DFT results

Task: estimate the r2SCAN+rVV10 result for tin sulfide (SnS) (No. 215).
Answer: E_f -0.44 eV/atom
When SnS (Pnma) is measured, the formation enthalpy is -100 kJ/mol, or -0.5182 eV/atom (298 K).

Q: What does r2SCAN with the gap of HSE06, with independent particles give for Ga2Ti2TaNbO12 (No. 35)?
A: The 193 nm k value of the film is 1.29 and the optical constant n of the film at a wavelength of 193 nm is 2.12.

Task: estimate the HSE06 result for CuAu-ordered Ga2SbAs (No. 115).
Answer: computed bandgap energy 0.66 eV
Measurements on GaAs0.5Sb0.5 (alloy, F-43m) find a band gap of 0.81 eV.

Q: What does phonons at Γ and the response to a field (r2SCAN+rVV10) give for silver cadmium gallium telluride (AgCd2GaTe4) (No. 121) (temperature: 300, bands: hse06, carriers: electrons, doping: 19)?
A: The low-frequency dielectric constant used as input to AMSET is 11.2 and the effective phonon energy for polar optical scattering is 20 meV.

Task: estimate the r2SCAN result for Ca3Sc4O8 (P4332).
Answer: bulk modulus B 140 GPa

Task: estimate the r2SCAN result for a (20-1) slab of silver palladium platinum sulfide (Ag2PdPtS4) (No. 12) (remark: may be polar).
Answer: specific surface energy 0.61 J/m2

Task: estimate the Boltzmann equation in r2SCAN+rVV10 result for lanthanum cadmium zinc phosphide (LaCd2ZnP3) (No. 63) (temperature: 300).
Answer: κ_l,avg (300 K, phonon BTE, r2SCAN) 5.23 W/m-K, lattice thermal conductivity along the least conductive direction at 300 K (dispersion-corrected r2SCAN) 1.55 W/m-K, lattice thermal conductivity anisotropy κ_max/κ_min at 300 K (dispersion-corrected r2SCAN) 4.7, mean relative phonon linewidth at 300 K (dispersion-corrected r2SCAN) 2.3 % and relative coherence contribution to the lattice thermal conductivity at 300 K (BTE, r2SCAN) 2.37 %

Q: What does r2SCAN+rVV10 give for Na2SnSCl2 (No. 44)?
A: The volumetric mass density is 3.15 g/cc, the formation energy with respect to competing phases is 98 meV per atom and the cohesive energy (E_coh) is 3.41 eV/atom.

Q: What does r2SCAN+rVV10 give for a (112) slab of barium palladium antimonide (Ba4PdSb2) (No. 122)?
A: The specific surface energy is 0.59 J/m2.

Q: What does Boltzmann equation in PET-MAD, on a structure that the potential relaxed and DFT didn't give for Zn3Ga2Ge3N8 (No. 81) (temperature: 300)?
A: The MLIP-BTE fraction of phonon thermal conductivity arising from intermode tunneling at 300 K is 0.48 %, the four-phonon scattering fraction for heat-carrying phonons at 300 K (BTE, MLIP) is 3.3 %, the phonon mean-free-path at a normalised accumulated thermal conductivity of 0.5 at 300 K (Peierls–Boltzmann equation, ML interatomic potential) is 380.4 nm, the lattice thermal conductivity along the a axis at 300 K from the Boltzmann transport equation with a machine learning interatomic potential is 68.84 W/m-K, the b-axis lattice thermal conductivity at 300 K (machine-learned interatomic potential, phonon BTE) is 68.84 W/m-K and the c-axis phonon thermal conductivity κ_ph at T = 300 K (Boltzmann transport equation, MLFF) is 67.16 W/m-K.

Q: What does HSE06+D3 give for NiPS (No. 60)?
A: The computed direct band gap is 1.87 eV, the volumetric mass density is 4.52 g/cc and the formation energy with respect to competing phases is 41 meV per atom.

Task: estimate the r2SCANh result for NaLaHg2Ti4O12 (No. 44).
Answer: net magnetization 0.00 μB per atom

Q: What does HSE06 give for RbGaSi7P2 (No. 14)?
A: The cell volume per atom is 21.6 A^3/atom.

Q: What does r2SCAN give for gadolinium lutetium oxide (GdLu3O6) (No. 73)?
A: The volumetric mass density is 9.00 g/cc, the formation energy with respect to competing phases is 9 meV per atom and the cohesive energy (E_coh) is 7.22 eV/atom.

Q: What does r2SCAN+rVV10 give for chalcopyrite BeCN2 (I-42d)?
A: The net magnetization is 0.00 μB per atom.

Q: What does r2SCAN give for MgZn2N2 (P-3m1)?
A: The κ_L along the highest-κ direction at 300 K (r2SCAN, BTE) is 3.77 W/m-K.

Task: estimate the r2SCAN result for the (100) surface of Cs3KGe (I-43m).
Answer: work function φ 2.04 eV

Task: estimate the r2SCAN+rVV10 result for a (112) slab of Zr-Cu-Bi compound ZrCuBi (No. 129).
Answer: work function φ 4.19 eV

Task: estimate the Boltzmann equation in r2SCAN result for zinc beryllium oxide (ZnBe31O32) (No. 119) (temperature: 300).
Answer: κ_l,avg (300 K, phonon BTE, r2SCAN) 88.07 W/m-K, κ_lat along the lowest-conductivity axis (T = 300 K, r²SCAN) 76.9 W/m-K, highest-to-lowest directional ratio of lattice thermal conductivity κ_l at 300 K obtained by solving the BTE with r2SCAN force constants 1.44 and ⟨Γ/ω⟩ (phonon BTE, r2SCAN, 300 K) 0.21 %

Q: What does PBEsol give for Zr2NbC3 (P63/mmc)?
A: The E_f is -0.81 eV/atom.

Q: What does r2SCAN, from the Fermi surface give for Cu5Te4 (Pmm2)?
A: The direction-averaged plasma frequency is 4.07 eV.

Q: What does r2SCAN give for magnesium titanium platinum germanide (MgTi3Pt4Ge4) (No. 215)?
A: The cell volume per atom is 17.8 A^3/atom.

Q: What does r2SCAN+rVV10 give for sodium cadmium phosphide (Na4CdP2) (No. 5)?
A: The E_f is -0.44 eV/atom.

Q: What does r2SCAN give for magnesium phosphide (Mg3P2) (No. 224)?
A: The cell volume per atom is 21.4 A^3/atom.
When it is measured, the volume is 20.75 Å³/atom (diffraction).